Computed values

With SevenNet-0 (machine-learned potential), we obtain for ordered Si₂Ge₀.₅Sn₀.₅C [Pm] ((100) plane strained biaxially by +3%) a volume per atom of 17 Å³ per atom.
With PET-OMat-S (machine-learned potential), we obtain for aluminum nitride a volume per atom of 11 Å³ per atom. As measured, AlN (P63mc) has a volume of 10.43 Å³/atom (diffraction).